Computed values

r2SCAN gives a (100) slab of cesium magnesium chloride (Cs<sub>2</sub>MgCl<sub>4</sub>) (I4/mmm) (12.6 Å thick film) a VBM depth below vacuum of 5.95 eV.
HSE06 predicts that the (100) surface of Ba4PI5 (C2/m) (10.1 Å film) has an E<sub>surf</sub> of 0.07 J/m2.
HSE06 gives Pb5S3Se2 (C2/m) a cell length a of 14.18 Å, a b lattice parameter of 4.275 Å, a c lattice constant of 10.49 Å, a crystal density of 7.740 g/cm^3, a mean NN distance of 2.992 Å and a β (conventional cell) of 119.5 degrees.
rev-vdW-DF2 predicts that Hf<sub>2</sub>ZrS<sub>3</sub>Se<sub>3</sub> (Cm) has a calculated electronic band gap of 0.44 eV.
LDA gives a (10-10) slab of Mg<sub>3</sub>Ir<sub>2</sub>RhIn<sub>3</sub> intermetallic (P-62m) (19.9 Å thick film) a workfunction of 4.33 eV.
As measured, undoped CuGeO3 (Pmma) has an optical gap of 3.5 eV (roughly, at an unstated temperature, from the absorption edge). HSE06+D3(BJ) gives N<sub>O</sub> (3-fold site) in orthorhombic CuGeO<sub>3</sub> (site fraction 1/18) (remark: not the ground state) a calculated largest eigenvalue gap in the neighborhood of the Fermi level of 2.122 eV, a calculated gap between the highest occupied and lowest unoccupied levels of 2.122 eV, a net spin magnetic moment per cell of 7 μ_B and a maximum site-projected spin moment of 0.778 μ_B.
r2SCAN predicts that Pb<sub>Ge</sub> in GeSe<sub>2</sub> (I-42d) (site fraction 1/10) has a cell length a of 5.969 Å, a c lattice constant of 9.711 Å, a doped-site bond distance d<sub>avg</sub>, averaged over the 4 nearest neighbours of 2.649 Å and a volume change per atom of 2.241 %.
HSE06 predicts that neutral Se<sub>Si</sub> in ThSiSe (I4/mmm) (30-atom simulation cell, with respect to the elemental phases) (remark: doubtful: it includes the strain energy of another functional's geometry) has a formation enthalpy of -1.60 eV.
vdW-DF2 predicts that neutral Pt<sub>Al</sub> (site 1 of 3) in Sr<sub>2</sub>Pt<sub>3</sub>PdAl<sub>4</sub> intermetallic (P-4m2) (30-atom simulation cell, with respect to the elemental phases) (remark: doubtful: it includes the strain energy of another functional's geometry) has a formation enthalpy of 0.47 eV.
PBEsol predicts that the (010) surface of Pt5In (Cmmm) (11.9 Å film) has an E<sub>surf</sub> of 2.17 J/m2.
HSE06 predicts that the (001) CsBH<sub>4</sub> surface (F-43m) (10.8 Å thick film) has a calculated min. direct gap of 6.644 eV.
rSCAN gives CsNaPo (P4/nmm) a CBM effective mass of 0.20 m_e.